DFT results

According to rev-vdW-DF2, alpha-germanium(II) selenide has a calculated minimum direct energy gap of 0.876 eV. Experiment gives it a smallest direct gap of 1.15 eV (single crystal, room-temperature absorption).

According to optB88-vdW, SnSi3 (space group P-4m2) has a calculated minimum direct energy gap of 0.721 eV.